First-principles data

r2SCAN+rVV10 shifted to the HSE06 gap gives Cs3 La2 Tb1 Te6 [C2/m] a n$_∞$ of 2.43, a high-frequency dielectric constant ε$_∞$ of 5.88, a real refractive index (589 nm) of 2.71, an optical anisotropy Δn in the long-wavelength limit of 0.114, a birefringence at 589 nm of 0.206 and an absorption threshold for vertical transitions at α = 1 μm⁻¹ of 2.69 eV. r2SCAN shifted to the HSE06 gap predicts that Ca1 Ge1 O5 Ti1 [C2/c] has a n$_∞$ of 1.98, a high-frequency dielectric constant ε$_∞$ of 3.94, a real refractive index (589 nm) of 2.04, an optical anisotropy Δn in the long-wavelength limit of 0.154, a birefringence at 589 nm of 0.180 and a constringence of 26. r2SCAN+rVV10 shifted to the HSE06 gap gives C$_6$H$_4$CuN$_4$O$_2$ [P2$_1$/c] a n$_∞$ of 1.84, a high-frequency dielectric constant ε$_∞$ of 3.38, a real refractive index (589 nm) of 1.89, an optical anisotropy Δn in the long-wavelength limit of 0.339, a birefringence at 589 nm of 0.374 and a constringence of 22. r2SCAN+rVV10 shifted to the HSE06 gap gives Y3Ag3ZrSe8 [R-3m] a n$_∞$ of 2.76, a high-frequency dielectric constant ε$_∞$ of 7.61, a real refractive index (589 nm) of 3.16, an optical anisotropy Δn in the long-wavelength limit of 0.124, a birefringence at 589 nm of 0.238 and an absorption threshold for vertical transitions at α = 1 μm⁻¹ of 2.23 eV. r2SCAN shifted to the HSE06 gap gives Ac1 Al1 O6 W1 [P-31c] a n$_∞$ of 2.00, a high-frequency dielectric constant ε$_∞$ of 4.02, a real refractive index (589 nm) of 2.05, an optical anisotropy Δn in the long-wavelength limit of 0.001, a birefringence at 589 nm of 0.001 and a constringence of 30. r2SCAN shifted to the HSE06 gap gives Mg1 O12 Rb4 U3 [Im-3m] a n$_∞$ of 2.02, a high-frequency dielectric constant ε$_∞$ of 4.06, a real refractive index (589 nm) of 2.08, a constringence of 22, an absorption threshold for vertical transitions at α = 1 μm⁻¹ of 4.20 eV and a computed energy difference ΔE (absorption onset minus band gap) of 0.23 eV. r2SCAN shifted to the HSE06 gap predicts that Mg2SiO4 [Fddd] has a n$_∞$ of 1.65, a high-frequency dielectric constant ε$_∞$ of 2.71, a real refractive index (589 nm) of 1.66, an optical anisotropy Δn in the long-wavelength limit of 0.018, a birefringence at 589 nm of 0.019 and a constringence of 69. In experiments on Mg2SiO4 (forsterite, Pnma), the size of the birefringence is 0.035 (at 589 nm, gamma minus alpha). In experiments on Mg2SiO4 (olivine), the refractive index is 1.651 (at 589 nm, mean index). r2SCAN+rVV10 shifted to the HSE06 gap gives Rb2AgYCl6 [P21/c] a n$_∞$ of 1.72, a high-frequency dielectric constant ε$_∞$ of 2.94, a real refractive index (589 nm) of 1.74, an optical anisotropy Δn in the long-wavelength limit of 0.006, a birefringence at 589 nm of 0.006 and a constringence of 41. r2SCAN+rVV10 shifted to the HSE06 gap predicts that Cs2LiIrBr6 [P-3m1] has a n$_∞$ of 1.93, a high-frequency dielectric constant ε$_∞$ of 3.73, a real refractive index (589 nm) of 1.99, an optical anisotropy Δn in the long-wavelength limit of 0.005, a birefringence at 589 nm of 0.008 and a constringence of 22. r2SCAN+rVV10 shifted to the HSE06 gap predicts that F2 Sn1 [P-3m1] has a n$_∞$ of 1.89, a high-frequency dielectric constant ε$_∞$ of 3.57, a real refractive index (589 nm) of 1.96, an optical anisotropy Δn in the long-wavelength limit of 0.075, a birefringence at 589 nm of 0.086 and a constringence of 17. r2SCAN+rVV10 shifted to the HSE06 gap predicts that O2 Te1 [C2/c] has a n$_∞$ of 2.12, a high-frequency dielectric constant ε$_∞$ of 4.51, a real refractive index (589 nm) of 2.19, an optical anisotropy Δn in the long-wavelength limit of 0.317, a birefringence at 589 nm of 0.357 and a constringence of 24. In the lab, O2 Te1 (P41212) shows a refractive index of 2.26 (at 633 nm). In the lab, O2 Te1 (alpha, tetragonal paratellurite, P41212) shows an electronic permittivity of 5.38 (single crystal, along c, 300 K, FT-IR reflectance). In the lab, O2 Te1 (tellurite, Pbca) shows a size of the birefringence of 0.35 (single crystal, at 671 nm). r2SCAN shifted to the HSE06 gap gives ThH2S [Pmmn] a n$_∞$ of 2.75, a high-frequency dielectric constant ε$_∞$ of 7.55, a real refractive index (589 nm) of 2.95, an optical anisotropy Δn in the long-wavelength limit of 0.020, a birefringence at 589 nm of 0.057 and an absorption threshold for vertical transitions at α = 1 μm⁻¹ of 3.08 eV. r2SCAN shifted to the HSE06 gap gives tetragonal scheelite BiVO$_4$ [I4$_1$/a] a n$_∞$ of 2.47, a high-frequency dielectric constant ε$_∞$ of 6.11, a real refractive index (589 nm) of 2.61, an optical anisotropy Δn in the long-wavelength limit of 0.155, a birefringence at 589 nm of 0.210 and a constringence of 13. In the lab, BiVO4 (phase not stated) shows a refractive index of 2.45 (single crystal, at 670 nm, mean refractive index). r2SCAN+rVV10 shifted to the HSE06 gap gives Cs1 Dy1 I6 Pb1 [P312] a n$_∞$ of 2.01, a high-frequency dielectric constant ε$_∞$ of 4.05, a real refractive index (589 nm) of 2.11, an optical anisotropy Δn in the long-wavelength limit of 0.041, a birefringence at 589 nm of 0.059 and a constringence of 14. r2SCAN+rVV10 shifted to the HSE06 gap predicts that C12H22N2O2S2 [P-1] has a n$_∞$ of 1.69, a high-frequency dielectric constant ε$_∞$ of 2.86, a real refractive index (589 nm) of 1.71, an optical anisotropy Δn in the long-wavelength limit of 0.119, a birefringence at 589 nm of 0.131 and a constringence of 46. r2SCAN shifted to the HSE06 gap gives Ag2 Ba1 S2 [P-3m1] a n$_∞$ of 2.47, a high-frequency dielectric constant ε$_∞$ of 6.10, a real refractive index (589 nm) of 2.76, an optical anisotropy Δn in the long-wavelength limit of 0.005, a birefringence at 589 nm of 0.017 and an absorption threshold for vertical transitions at α = 1 μm⁻¹ of 2.01 eV.